1. Ti4PAsSb2 in P2/m: vdW-DF-C09 (remark: doubtful: it includes the strain energy of another functional's geometry) energy of formation -0.75 eV/atom
2. InZn2Pd3 in P4/mmm: HSE06 (remark: doubtful: it includes the strain energy of another functional's geometry) energy of formation -0.70 eV/atom
3. RhCu4Ag4 in I4/mmm: PBEsol energy of formation 0.15 eV/atom
4. LaCrRh6 in P4/mmm: MS0 energy of formation -0.13 eV/atom
5. Hf2Ga3 in Cmcm: SevenNet-0 (machine-learned potential) energy of formation -0.41 eV/atom
6. MoNbHf4N6 in Amm2: rev-vdW-DF2 (remark: doubtful: it includes the strain energy of another functional's geometry) energy of formation -1.67 eV/atom
7. Ta2Ir5Mn in Amm2: rSCAN (remark: doubtful: it includes the strain energy of another functional's geometry) energy of formation -0.65 eV/atom
8. AuIrF6 in R-3: r2SCAN energy of formation -1.36 eV/atom
9. NbTaK2O6 in Cm: HSE06 (remark: doubtful: it includes the strain energy of another functional's geometry) energy of formation -2.71 eV/atom
10. CaCd in Pnma: AM05 (remark: doubtful: it includes the strain energy of another functional's geometry) energy of formation -0.28 eV/atom
11. Zn7W in I4/mmm: PET-OMat-S (machine-learned potential) energy of formation 0.10 eV/atom
12. Nb2ZrHfN4 in P3m1: RPA@r²SCAN (remark: doubtful: it includes the strain energy of another functional's geometry) energy of formation -0.97 eV/atom
13. K3Ag2AuAs2 in P2/c: PBEsol energy of formation -0.38 eV/atom
14. Ti2Ta2Ru2Co3Ni3 in P1: r2SCAN energy of formation -0.19 eV/atom
15. Ni6TiSi in P4/mmm: r2SCAN energy of formation -0.45 eV/atom
16. Zn3Hg4MgSe8 in P3m1: PBEsol energy of formation -0.47 eV/atom
17. MgPb3TeSSe2 in C2/m: SOGGA (remark: doubtful: it includes the strain energy of another functional's geometry) energy of formation -0.57 eV/atom
18. SnCu3 in I4/mmm: PBEsol energy of formation 0.00 eV/atom; vs lab value: SnCu3 (ε): formation enthalpy -33 kJ/mol (298 K)
19. NiCo5MoTa in P4/mmm: MACE-MPA-0 (machine-learned potential) energy of formation -0.14 eV/atom
20. hexagonal InNi3: LDA (remark: doubtful: it includes the strain energy of another functional's geometry) energy of formation -0.04 eV/atom; vs lab value: formation enthalpy -46.93 kJ/mol (298.15 K, experimental value quoted from Schmid)
21. CrWZrC in P-6m2: PET-OMat-S (machine-learned potential) energy of formation 0.03 eV/atom
22. BaGe2P2 in R-3m: BEEF-vdW (remark: doubtful: it includes the strain energy of another functional's geometry) energy of formation -0.39 eV/atom
23. GaIn2SbN4 in Amm2: PET-OMat-S (machine-learned potential) energy of formation 0.16 eV/atom
24. WSe3 (tungsten triselenide) in P-421m: rev-vdW-DF2 energy of formation 0.28 eV/atom